formula	space group	case	lab value	functional	result
LiPdFeF₆	P-31c, No. 163	-	-	PBE+U	highest spin moment of any atom 4.370 Bohr magnetons
CrPS₄	C2/m, No. 12	(001) in-plane biaxial strain of -2.25%	unstrained CrPS4 (C2/m): ordered moment 2.8 μB (for Cr, 3 K, neutron powder diffraction)	RPBE	highest spin moment of any atom 2.632 Bohr magnetons
SrTi2B2O7	R32	+3% uniaxial strain along [11-20], other dimensions held	-	PBEsol	highest spin moment of any atom 0.876 Bohr magnetons; ΔE vs. the undeformed cell 5.056 meV per atom; σ (uniaxial, tension positive) 3.696 GPa
cubic elpasolite Cs₂NaFeF₆	-	-	-	PBE	highest spin moment of any atom 4.147 Bohr magnetons
PbMnI4	R-3m	+1% biaxial strain in the (0001) plane	-	LDA+U	highest spin moment of any atom 4.555 Bohr magnetons
MnSe	Pmc21	-3% uniaxial strain along [100]	-	PBE	highest spin moment of any atom 4.410 Bohr magnetons
BaMnSb₂	I4/mmm, No. 139	-	ordered moment 3.95 μB (for Mn, at 4 K, by neutron diffraction, on a single crystal)	RPBE	highest spin moment of any atom 3.798 Bohr magnetons
CaMnO2	I41/amd	-	-	BLYP	highest spin moment of any atom 4.397 Bohr magnetons
Rb2MnI6O18	R-3	-	-	PBE+U	highest spin moment of any atom 3.150 Bohr magnetons
Fe4B6O15	R3	-	-	PBE+U	highest spin moment of any atom 4.340 Bohr magnetons
AgFeVO₄	Imma, No. 74	-	-	PBE+U	highest spin moment of any atom 3.750 Bohr magnetons
KCo₂O₃	R-3m, No. 166	-	-	r2SCAN	highest spin moment of any atom 1.310 Bohr magnetons